GGA-PBE gives the TiVO4 (100) surface (I-4m2, tetragonal) (5.7 Å thin film) a magnetic moment of 0.1 μB per atom.

HSE06 gives a sheet of WSeTe (remark: doubtful) an electron affinity of 3.8 eV.

GGA-PBEsol gives GeSiO4 (Pmn21) a computed smallest direct gap of 2.909 eV.

GGA-PBE predicts that the (0001) surface of delta-Al3Ni2 (P-3m1) (4.9 Å film) (remark: doubtful) has a density of states within about 0.2 eV of the Fermi level of 0.400 states/eV per atom.

MACE-MPA-0 (machine-learned potential) gives MoAl5 (P6_322, hexagonal) a formation energy of -0.2 eV per atom.

GGA-PBE gives MoW2Re (Ama2, orthorhombic) a volume of 16 Å³ per atom.

GGA-PBEsol predicts that CsCl-type SiCo (remark: doubtful) has a density of states within about 0.4 eV of the Fermi level of 0.683 states/eV per atom and a spin polarisation near the Fermi level of -34.87 %.

rev-vdW-DF2 gives neutral oxygen at an interstitial site in PtTe (R-3m, rhombohedral) (28-atom host supercell, Pt-rich regime) a formation energy of -0.5 eV.

PET-OMAD-S (machine-learned potential) gives lead-site antimony in L12 Pt3Pb (1 out of 8) a substitution energy of -0.3 eV.

GGA-PBEsol gives Al2Ga4PN5 (P1, triclinic) a mean distance from Al to its 3 nearest neighbours of 1.911 Å.

In the lab, undoped HfO2 (monoclinic, P21/c) shows a band gap of 5.8 eV. HSE03 gives hafnium-site niobium in tetragonal hafnium oxide (1-in-8 doping, with -2% equibiaxial strain parallel to (001)) a computed widest gap near the Fermi level of 3.196 eV, a computed gap between filled and empty levels of 1.252 eV, a net spin moment of the cell of 1 μB and a largest spin moment on one atom of 0.787 μB.

RPBE+U gives a sheet of Cr2I3Br3 (remark: doubtful) an electron effective mass of 4.74 electron masses.

HSE06+D3(BJ) gives the Ga2Al3P2As3 (100) surface (Imm2, orthorhombic) (8.0 Å thin film) an ionization energy of 5.8 eV.

MACE-MPA-0 (machine-learned potential) gives antimony-site lead in Pt2Bi3Sb (R-3, rhombohedral) (1 out of 4) a substitution energy of 0.4 eV.

MEAM (force field) predicts that the MnCo3 (110) surface (Pmmm, orthorhombic) (8.1 Å thin film) has a surface energy of 1.7 J/m².

GGA-PBE predicts that Rb3NaMg4F12 (Im-3m, cubic) has a density of 3.696 g/cm³, a mean distance to the nearest neighbour of 2.207 Å, a lattice constant a of 8.159 Å, a mean distance from Rb to its 12 nearest neighbours of 2.899 Å and a mean distance from Na to its 12 nearest neighbours of 2.842 Å.

GGA-PBEsol gives SnGeSi2O8 (P1) a formation energy of -2.2 eV per atom.

GGA-PBEsol predicts that MgBiSbO6 (P4_2nm, tetragonal) has a shear modulus (Hill average) of 75.21 GPa, a Young's modulus (Hill average) of 193.5 GPa, a highest zone-centre vibration of the computed cell of 707.3 cm⁻¹, an energy of mixing from MgBi2O6 and MgSb2O6 in the P42/mnm structure of 2.555 meV/atom, a Poisson's ratio (Hill average) of 0.286 and a longitudinal speed of sound in a polycrystal of 6.034 km/s.

GGA-PBEsol gives LiSnSb (Cmc2_1, orthorhombic) a density of states within about 0.2 eV of the Fermi level of 0.297 states/eV per atom.

In the lab, BaMn2Sb2 (I4/mmm) shows an ordered moment of 3.83 μB (for Mn, at 6 K, by neutron diffraction, on a single crystal). GGA-PBE predicts that BaMn2Sb2 (I4/mmm, tetragonal) (remark: not the ground state) has a density of states within about 0.4 eV of the Fermi level of 0.855 states/eV per atom, a spin polarisation near the Fermi level of -32.38 % and a largest spin moment on one atom of 3.422 μB.

LDA gives CrMnTe2 (P-3m1) a density of states within about 0.2 eV of the Fermi level of 0.609 states/eV per atom, a mean Fermi velocity of 3.996 10⁵ m/s, a spin polarisation near the Fermi level of 12.01 % and a largest spin moment on one atom of 4.248 μB.

GGA-PBE gives CdZnW2O8 (P2, monoclinic) (remark: doubtful: it includes the strain energy of another functional's geometry) a formation energy of -1.9 eV per atom.

Experiment gives YScO3 (phase not stated) a band gap of 5.8 eV (film, co-sputtered on Ge). HSE06 predicts that yttrium scandate (YScO3) (R3c, rhombohedral) has a computed band gap of 6.3 eV.

PET-OMAD-S (machine-learned potential) predicts that the InGaAlN3 (11-20) surface (P3m1, trigonal) (6.6 Å thin film) has a surface energy of 1.6 J/m².

LDA gives the TiW (100) surface (P2_1/m, monoclinic) (10.9 Å thin film) a work function of 3.8 eV.

HSE06@PBE gives InGa3TeSe3 (P3m1, trigonal) (with -2.4% equibiaxial strain parallel to (0001) in the ordered crystal's frame) a computed widest gap near the Fermi level of 1.448 eV and a computed gap between filled and empty levels of 1.448 eV.

GGA-PBEsol gives TiHfCN (R3m, rhombohedral) a lattice constant a of 3.124 Å and a lattice constant c of 15.25 Å.

r²SCAN gives the (0001) surface of HfTi3 (P63/mmc) (7.0 Å film) a mean distance to the nearest neighbour of 2.840 Å, a distance between the film's outermost nuclei of 4.562 Å and a shortest distance between two atoms of 2.819 Å.

PET-OMat-S (machine-learned potential) predicts that a neutral vacancy on the nitrogen sublattice in germanium nitride (Ge3N4) (I-43d, cubic) (28-atom host supercell, Ge-rich regime) has a formation energy of 2.1 eV.

GGA-PBE gives CsRb (Pm-3m) a density of states within about 0.2 eV of the Fermi level of 1.090 states/eV per atom and a mean Fermi velocity of 5.324 10⁵ m/s.

B3LYP gives W3MoS7Se (P3m1) a computed widest gap near the Fermi level of 1.775 eV and a computed gap between filled and empty levels of 1.775 eV.

GGA-PBEsol gives a sheet of PdNb2SeS5 a computed band gap of 0.0 eV.